* K2O6BrCl in Cm: PBEsol (remark: doubtful) electron effective mass m* 0.78 m0
* VSn3S6Se2 in P2/m, +1.6% biaxial strain in the (001) plane, other dimensions held: PBE+D3(BJ) near-Fermi-level density of states (DOS, window half-width ≈ 0.4 eV) 0.376 states/eV per atom, spin polarisation in the vicinity of the Fermi level 49.36 %, maximum spin magnetic moment on a single atom 0.861 μ_B, E_strain 5.009 meV atom⁻¹, mean in-plane stress (negative in compression) 2.225 GPa
* γ-germanium(IV) nitride, under biaxial strain of +0.75% in the (001) plane: PBE+D3(BJ) average volume per atom 10.3 Å3/atom
* Fe2Co3Ni3 in P4mm: EAM (force field) Hill-averaged shear modulus G_H 60.44 GPa, isotropic Young's modulus in the Voigt–Reuss–Hill (VRH) scheme 161.1 GPa, C11 194.0 GPa, C12 143.7 GPa, C13 143.6 GPa, C33 193.0 GPa
* In3ScO6 in R32: MACE-MPA-0 (machine-learned potential) incompressibility 157 GPa
* Sr2LaNbO6 in Amm2: LDA electron effective mass m* 0.51 m0
* Li2TaNbO6 in R-3, under biaxial strain of +2.4% in the (0001) plane: PBE E_strain 8.548 meV atom⁻¹, mean in-plane stress (negative in compression) 5.389 GPa
* MnZnTe2 in P-3m1: PET-OMat-S (machine-learned potential) (remark: not the ground state; without LO-TO splitting) ω_max(Γ) 154 cm⁻¹
* W3VS8 in Pmm2: LDA near-Fermi-level density of states (DOS, window half-width ≈ 0.4 eV) 0.238 states/eV per atom
* strontium aluminum tantalate in P4/mmm, under biaxial strain of +1.5% in the (110) plane: r²SCAN (remark: doubtful) electron effective mass m* 0.43 m0
* Ag2FCl in P4/mmm: LAK average volume per atom 19.2 Å3/atom
* PbZnSeTe in R3m: PET-MAD-S 1.6 (machine-learned potential) heat of formation -0.47 eV atom⁻¹
* W2V2Se3Te5 in P3m1, moments aligned ferromagnetically: PBEsol net magnetization 0.13 μB per atom
* Hf2ZrTiO8 in Cmm2, ε_[100] = -3%, uniaxial: PBE unit-cell parameter a 6.595 angstrom, b 6.806 angstrom, unit-cell edge length c 6.432 angstrom, theoretical density 7.178 g/cm3, mean nearest-neighbor separation 2.011 angstrom, minimum first-shell distance around Hf 2.023 angstrom
* 4H-silicon carbide, under biaxial strain of +1.5% in the (0001) plane: PBE lowest optical-branch frequency at the BZ center (negative for an imaginary mode) 190.8 cm⁻¹, one-third of the trace of the high-frequency dielectric tensor 7.200; vs measured: unstrained SiC (4H, P63mc): electronic permittivity 6.78 (along c)
* W2MoN3 in P-6m2, ε_[1-100] = -2%, uniaxial: PBE average volume per atom 10.2 Å3/atom
* AlPN2 in P-6m2: PBEsol+D3(BJ) near-Fermi-level density of states (DOS, window half-width ≈ 0.2 eV) 0.371 states/eV per atom
* β-Zr2N2S, ε_[1-100] = +3%, uniaxial: r²SCAN calculated bandgap 0.93 eV; vs measured: Zr2N2S (P63/mmc): optical gap 2.9 eV (film, nanostructure, 99 nm, ellipsometry)
* HfNbC2 in P4/mmm, under biaxial strain of +0.8% in the (100) plane: PET-MAD-S 1.6 (machine-learned potential) lowest optical-branch frequency at the BZ center (negative for an imaginary mode) 156.1 cm⁻¹
* tetragonal WSi2 in I4/mmm, -3.6% biaxial strain in the (001) plane: r²SCAN (remark: doubtful: differences from other cells or methods may come from unequal k-meshes, smearings or other settings) lowest optical-branch frequency at the BZ center (negative for an imaginary mode) 309.9 cm⁻¹
* rock-salt titanium mononitride in Fm-3m, ε_[001] = -3%, uniaxial: PBEsol near-Fermi-level density of states (DOS, window half-width ≈ 0.2 eV) 0.391 states/eV per atom, mean carrier speed at the Fermi energy 7.484 10⁵ m/s, E_strain 18.59 meV atom⁻¹, uniaxial tensile stress (negative in compression) -21.91 GPa
* InGa2Al2As5 in Cm: PBEsol electron effective mass m* 0.04 m0
* β-molybdenum ditelluride, under biaxial strain of +1.5% in the (001) plane: PBE+D3(BJ) average volume per atom 24.6 Å3/atom; vs measured: unstrained MoTe2 (P63/mmc): volume 24.96 Å³/atom (diffraction)
* ZnBi2SnO6 in R3: r²SCAN directionally averaged hole effective mass (harmonic mean) 2.101 m0